EuAl2 (Fd-3m): theory against experiment

Lattice constant a
- calculated, PBEsol: 7.948 Å
- measured: 8.121 Å (Cu2Mg type)
- measured: 8.125 Å (powder)

Density
- calculated, r2SCAN: 5.26 g/cm³
- calculated, PBEsol: 5.448 g/cm³
- measured: 5.098 g/cm³ (X-ray density)